According to r²SCAN, beta-copper gallium oxide has a V/N of 11.8 Å³/atom. In experiments on CuGaO2 (Pna21), the volume is 11.90 Å³/atom (293 K, diffraction).
At the PET-MAD-S 1.6 (machine-learned potential) level, L12 MgAg3 (Pm-3m, #221) shows an E_form of -0.12 eV/atom.
At the DFT-LDA level, W2Sn2S5Te3 (P3m1) (+0.5% biaxial strain in the (0001) plane) shows a mean density of states in a window of roughly ±0.4 eV centred on E_F of 0.239 states/eV per atom.
At the PBE+D3(BJ) level, silver(I) telluride (I4/mmm, #139) (remark: doubtful: it includes the strain energy of another functional's geometry) shows an energy relative to the P21/c phase of 92.97 meV/atom.
At the DFT-LDA level, InGaAlSb3 (Imm2, #44) shows a V/N of 29.9 Å³/atom.
According to r²SCAN, an atomically thin sheet of gallium(III) nitride has an E_form of -0.20 eV/atom.
According to GGA-PBEsol, MoWO6 (Amm2, #38) (under biaxial strain of +1.6% in the (001) plane) has a total energy per atom referenced to zero strain of 6.385 meV/atom and an avg. in-plane stress (+ = tension) of 4.553 GPa.
At the GGA-PBEsol level, MgCd2O3 (P3m1, #156) shows a V/N of 14.8 Å³/atom.
According to PET-OMat-S (machine-learned potential), NbPtNi2Si4 (Pm, #6) has an E_form of -0.38 eV/atom.
According to SCAN, TiAlO3 (R-3, #148) (remark: doubtful: the average over energy may be far from the value at the Fermi level itself, and can even change the other way) has a mean density of states in a window of roughly ±0.2 eV centred on E_F of 0.386 states/eV per atom.
At the ADP (force field) level, TaCu (C2/m) (-1.5% uniaxial strain along [100], other dimensions held) (remark: doubtful: it relaxed to a cell whose proportions differ from the given one's by over 8%) shows a total energy per atom referenced to zero strain of 3.413 meV/atom and a uniaxial normal stress (compression negative) of -4.523 GPa.
At the GGA-PBE level, La3Fe2NiZn (Amm2) shows a magnetic moment per atom of 0.00 μB per atom.
According to HSE, cobalt monoxide (P42/mmc, #131) has a magnetic moment per atom of 0.21 μB per atom.
According to r²SCAN+rVV10, In2TeSe (R3m) (at 4 GPa) has a V/N of 29.2 Å³/atom.
According to BLYP, Zr3Hf3N8 (R-3m, #166) has a V/N of 13.9 Å³/atom.
At the PBE0@PBE level, K2TaNbO6 (Fm-3m) shows a calculated band-gap energy of 4.34 eV. Experiment gives KTa0.5Nb0.5O3 (alloy) a band gap of 3.6 eV.
According to GGA-PBE, TlY2CuS4 (Cmcm) (remark: doubtful: it includes the strain energy of another functional's geometry) has an E_form of -1.47 eV/atom.
According to SevenNet-0 (machine-learned potential), CuMnO2 (P-1, #2) (under uniaxial strain of +3% in the [001] direction) has a total energy per atom referenced to zero strain of 4.526 meV/atom and a uniaxial normal stress (compression negative) of 4.764 GPa.
At the rev-vdW-DF2 level, Pb4SSe2Te (Pm) shows a calculated band-gap energy of 0.28 eV.
According to CHGNet 0.3.0 (machine-learned potential), K4ZnP2 (R-3m, #166) (under biaxial strain of -0.5% in the (0001) plane) has a V/N of 33.6 Å³/atom. In experiments on unstrained K4ZnP2 (R-3m), the volume is 34.53 Å³/atom (diffraction).
At the GGA-PBE level, YHfRu2 (P4/mmm, #123) ((001)-plane biaxial strain: -3.6%, cell clamped out of plane) shows a mean density of states in a window of roughly ±0.2 eV centred on E_F of 0.381 states/eV per atom, an average Fermi velocity of 7.233 10⁵ m/s, a total energy per atom referenced to zero strain of 61.72 meV/atom and an avg. in-plane stress (+ = tension) of -15.61 GPa.
According to PET-OMat-S (machine-learned potential), Ge3SSeTe (P3m1, #156) (under biaxial strain of -0.75% in the (11-20) plane) has a V/N of 24.2 Å³/atom.
At the GGA-PBEsol level, Ba2Mn2As2O (P63/mmc, #194) (remark: not the ground state) shows an elastic constant C13 of 29.86 GPa, an elastic constant C33 of 82.79 GPa, an elastic constant C44 of 40.51 GPa, a highest spin moment of any atom of 3.557 μ_B, a Poisson's ratio (Hill) of 0.257 and a polycrystalline longitudinal sound velocity of 4.141 km/s.
According to PBE+U, Ba3PdMnO6 (R-3c, #167) has a highest spin moment of any atom of 4.590 μ_B.